[r2SCAN] V5Se2S2 (space group C2/m), +1.2% biaxial strain parallel to (001): density of states within about 0.2 eV of the Fermi level = 0.662 states/eV per atom, energy relative to the unstrained cell = 3.303 meV/atom, mean in-plane stress, positive in tension = 2.829 GPa
[LDA] NaNCO (space group R3m), at p = 8 GPa: volume = 11.0 Å³ per atom [expt.: NaNCO (R3m) at ambient pressure: volume = 13.93 Å³/atom (diffraction)]
[LDA] Ga5P2As2Sb (space group C2): hole mass (harmonic mean over directions) = 0.106 m_e
[r2SCAN+D3(BJ)] PbZnTe2 (space group R3m), -1% biaxial strain parallel to (0001): mean electron effective mass = 0.34 electron masses
[PET-OMat-S (machine-learned potential)] BaCaGeS4 (space group P21/m), under uniaxial strain of -3% in the [100] direction: energy relative to the unstrained cell = 3.559 meV/atom, uniaxial stress, positive in tension = -1.409 GPa
[BEEF-vdW] La2RhPdB2N2 (space group C2): density of states within about 0.4 eV of the Fermi level = 0.329 states/eV per atom
[r2SCAN+D3(BJ)] C4H10N4Se2 (space group P-1), at p = 4 GPa (remark: doubtful: the cell isn't fully relaxed): volume = 8.7 Å³ per atom
[LDA] beta-cristobalite silica (space group I-42d), +2.4% biaxial strain parallel to (100): theoretical band gap = 6.07 eV [expt.: unstrained SiO2 (phase not stated): band gap = 9.0 eV (300 K)]
[HSE06] Mg4Sb2N (space group I4/mmm): theoretical band gap = 0.00 eV
[PBEsol] Cs2PbCl5Br (space group I4mm): elastic constant C33 = 16.78 GPa, elastic constant C44 = 7.72 GPa, Poisson's ratio (Hill average) = 0.274, longitudinal speed of sound in a polycrystal = 2.155 km/s, transverse speed of sound in a polycrystal = 1.203 km/s, elastic Debye temperature = 125.5 K
[HSE06] germanium dioxide (GeO2) (space group C2/m), under uniaxial strain of +0.5% in the [001] direction (remark: doubtful): hole mass (harmonic mean over directions) = 3.339 m_e
[r2SCAN] Hf3ZrFe4 (space group P4/mmm): density of states within about 0.2 eV of the Fermi level = 0.247 states/eV per atom
[HSE06] GeTiO3 (space group P4mm), at p = 4 GPa: change in volume = -6.205 %
[r2SCAN] K2CdGeSe3S (space group Cmc21): volume = 27.1 Å³ per atom
[LDA] Ge2Bi2Se5, 2D slab, under an in-plane biaxial strain of -0.5%: theoretical smallest direct gap = 0.702 eV
[PBEsol] ReCoGe (space group P-62m), in the MnCoGe lattice: density of states within about 0.2 eV of the Fermi level = 1.086 states/eV per atom, spin polarisation near the Fermi level = -11.48 %, elastic constant C11 = 344.8 GPa, elastic constant C12 = 200.6 GPa, elastic constant C13 = 311.2 GPa, elastic constant C33 = 339.1 GPa
[r2SCAN] Sr4SnGeO8 (space group Cmmm): formation energy = -2.69 eV per atom
[r2SCAN] LiAs3O8 (space group C2/m): formation energy = -1.40 eV per atom
[EAM (force field)] W2Mo5 (space group I4/mmm) (remark: without LO-TO splitting): highest zone-center phonon frequency = 246 cm⁻¹
[r2SCAN] TaMoN (space group P4/nmm), at p = 6 GPa: density of states within about 0.2 eV of the Fermi level = 0.252 states/eV per atom
[PBEsol] Fe7Sn (space group I4/mmm): net magnetic moment = 1.97 μB per atom
[r2SCAN+D3(BJ)] C6H11NO5 (space group P1): formation energy = -0.57 eV per atom
[PBEsol] YMn2C2 (space group I4/mmm), magnetic moments reversed on every other (100) plane: density = 6.498 g/cm³, mean distance to the nearest neighbour = 2.119 Å
[LDA] 1T-silicon ditelluride: volume = 26.7 Å³ per atom
[rVV10] C5H5NTe3 (space group P-1), +2.4% biaxial strain in the (001) plane: volume = 15.5 Å³ per atom
[SevenNet-0 (machine-learned potential)] BaTiRuO6 (space group P312): volume = 15.2 Å³ per atom
[PBEsol] monoclinic TaNi3: volume = 11.9 Å³ per atom [expt.: TaNi3 (Pmmn): volume = 12.34 Å³/atom (diffraction)]
[HSE06] CrMoN2 (space group P4/mmm) (remark: doubtful): theoretical band gap = 0.00 eV
[PET-OMAD-S (machine-learned potential)] InGa4P2As3 (space group Imm2), -3% biaxial strain parallel to (001): energy relative to the unstrained cell = 13.44 meV/atom, mean in-plane stress, positive in tension = -3.265 GPa
[optB88-vdW] Ti2SiBiTe2 (space group P-4m2): volume = 22.0 Å³ per atom
[M05] 9R-zinc sulfide: theoretical band gap = 4.24 eV [expt.: ZnS (zincblende, F-43m): band gap = 3.7 eV (300 K)]
[HSE06] LiZnInSe3 (space group Cm): theoretical smallest direct gap = 2.333 eV